DFT results

r2SCAN predicts that Y6ZnS4 [Cmcm, #63] has an E_form of -1.75 eV per atom. r2SCAN predicts that KCa4Ni4Ru8P12 [Cmmm, #65] has a calculated density of 5.28 g cm⁻³, an energy relative to competing phases of 41 meV atom⁻¹, a cohesive energy of 4.96 eV per atom and a total density of states (TDOS) at EF of 0.36 per eV per atom. a hybrid's calculation of manganese's light (HSE06 ΔSCF on r2SCAN+U's structure, scaled to measurement) gives Sr2CaF6 [I4/mmm] (ion: Mn2+, site: Sr) an emission energy Eem of Mn²⁺ of 2.4 eV. r2SCAN gives Ca3Zn4Ga7 [Immm, #71] a cell volume per atom of 18.8 Å³/atom. r2SCAN+rVV10 gives δ-WO3 an E_form of -2.33 eV per atom. In experiments on WO3 (P-1), the formation enthalpy is -843 kJ/mol (triclinic). r2SCAN+rVV10 predicts that ordered Ga0.2Al0.8N [P2_1, #4] has a cell volume per atom of 10.6 Å³/atom. r2SCAN predicts that AuScO2 [R-3m, #166] has a cell volume per atom of 13.8 Å³/atom. HSEsol predicts that PbMg3Cd4Zn8Se16 [P-4m2, #115] has a cell volume per atom of 25.2 Å³/atom.